DFT results

compound  symmetry  case  theory  remark  result  observed
monoclinic ZnCdP4  Pc  -  r2SCAN  -  average bond length from Cd to its 4 closest atoms 2.554 Å; average bond length from Zn to its 4 closest atoms 2.410 Å  -
rhombohedral Ca2PdAl3  R-3m  -  PBEsol  -  elastic constant C33 149.1 GPa; elastic constant C44 48.38 GPa; ħω_p (directional average) 5.126 eV; free-carrier plasma energy in the ab plane 5.264 eV; ωp ∥ c 4.838 eV; ρ × λ (directional average) 12.55 10⁻¹⁶ Ω m²  -
tetragonal Rh2ZnGa  P4/mmm  -  r2SCAN  -  average volume per atom 13.4 Å3/atom  -
Mg2ZnO3  Cc  +2.4% biaxial strain in the (001) plane, other dimensions held  r2SCAN  without LO-TO splitting  highest phonon wavenumber at q = 0 (without LO–TO splitting) 527 1/cm  -
rhombohedral CaB2HfO6  R-3c  -  LDA  -  average volume per atom 10.9 Å3/atom  -
rhombohedral SrCu  R-3m  uniaxial strain ε = -3% along [0001]  r²SCAN+SOC  -  electronic density of states near the Fermi level (within about 0.2 eV) 0.539 states/eV per atom; average vF 5.089 10⁵ m/s; ΔE vs. the undeformed cell 3.191 meV per atom; uniaxial tensile stress (negative in compression) -1.051 GPa  -
TiVGe  P4/nmm  -  HSE06  doubtful: it includes the strain energy of another functional's geometry  formation energy from the elements -0.69 eV/atom  -
tetragonal Mg3HgO4  P4/nmm  -  r2SCAN  -  average volume per atom 11.1 Å3/atom  -
hexagonal Mn3Si  P63/mmc  -  LDA  not the ground state  electronic density of states near the Fermi level (within about 0.2 eV) 1.297 states/eV per atom; spin polarisation in the vicinity of the Fermi level 43.31 %; maximum site-projected spin moment 1.460 μ_B  Mn3Si (Heusler type, Fm-3m): ordered moment = 2 μB (for Mn, Mn I site, approximate)
monoclinic Ca5VO6  C2/m  uniaxial strain ε = -1% along [010]  MACE-MPA-0 (machine-learned potential)  not the ground state  lowest zone-centre optic mode frequency (negative when imaginary) 177.1 1/cm  -
orthorhombic Ru2PtNi  Cmmm  -  PBEsol  -  bulk elastic modulus 300 GPa  -
hexagonal CoGe2Al6  P-62m  -  BEEF-vdW  -  formation energy from the elements -0.12 eV/atom  -
monoclinic CuAgGa2O4  P2/m  -  PBEsol  -  polycrystalline transverse sound velocity 2.844 km s⁻¹; θD from the mean sound velocity 422.3 K  -
rhombohedral Sr2MgZn  R3m  -  LDA  doubtful: it relaxed to a cell whose proportions differ from the given one's by over 8%  calculated band-gap energy 0.00 eV  -
monoclinic NbOClBr2  C2  -  rVV10  -  formation energy from the elements -1.76 eV/atom  -
tetragonal Ba2ScTaO6  P4/mmm  -  ωB97X  -  calculated minimum direct band gap 9.509 eV  Ba2ScTaO6 (Fm-3m): band gap = 4.66 eV (powder, diffuse reflectance)
tetragonal CaIr2SiGe  I4mm  (100) in-plane biaxial strain of +2%  LAK  -  electronic density of states near the Fermi level (within about 0.2 eV) 0.254 states/eV per atom; ΔE vs. the undeformed cell 11.09 meV per atom; average in-plane stress (tensile positive) 4.716 GPa  -
chalcopyrite MgSiP2  I-42d  uniaxial strain ε = +1% along [100]  LDA  -  calculated minimum direct band gap 1.226 eV  unstrained MgSiP2 (chalcopyrite, I-42d): band gap = 2.34 eV (UV-vis-NIR transmittance)
rhombohedral Ga7P2As2Sb3  R3m  -  SevenNet-l3i5 (machine-learned potential)  without LO-TO splitting  highest phonon wavenumber at q = 0 (without LO–TO splitting) 325 1/cm  -
MgGeP2  I-42d  -  r2SCAN  -  bulk elastic modulus 72 GPa  -
tetragonal LaIr2Al2  I4/mmm  using the LaIr2Ga2 cell parameters  r2SCAN  -  300 K lattice-scattering resistivity in the basal plane 29.24 uOhm cm; phonon-limited resistivity along the c axis at 300 K 11.40 uOhm cm; electron-phonon interaction constant lambda 0.313; electron mean free path λ (300 K) 8.043 nm  -
D022 NbPd3  I4/mmm  (110) in-plane biaxial strain of -0.5%  HSE06  -  average volume per atom 15.0 Å3/atom  unstrained NbPd3 (I4/mmm): volume = 14.90 Å³/atom (diffraction)
orthorhombic Ga4P3Sb  Amm2  -  r2SCAN  -  formation energy from the elements -0.38 eV/atom  -
trigonal SnVS3Se  P3m1  -  LDA  -  formation energy from the elements -0.50 eV/atom  -